[DFT-r2SCAN] RuCu48Sn15 (Fmm2, no. 42): volume = 13.9 Å³ per atom
[DFT-r2SCAN] TmNbSi (P4/nmm, no. 129): volume = 20.1 Å³ per atom
[HSE06+D3] Ga3AlSb4 (P-43m, no. 215): volume = 27.8 Å³ per atom
[DFT-HSE06] FeZrSbO6 (P312): volume = 11.5 Å³ per atom
[DFT-r2SCAN] Co2FeSi (Fm-3m): volume = 11.0 Å³ per atom
[DFT-r2SCAN] Lu7Ta8SbO32 (C2, no. 5): volume = 12.0 Å³ per atom
[DFT-r2SCAN] Ta2Co (I4/mcm, no. 140): volume = 15.3 Å³ per atom; vs experimental value: volume 15.49 Å³/atom (diffraction)
[r2SCAN+rVV10] Ag2PdP2O7 (C2/c, no. 15): volume = 13.2 Å³ per atom; vs experimental value: volume 13.71 Å³/atom (293 K, diffraction)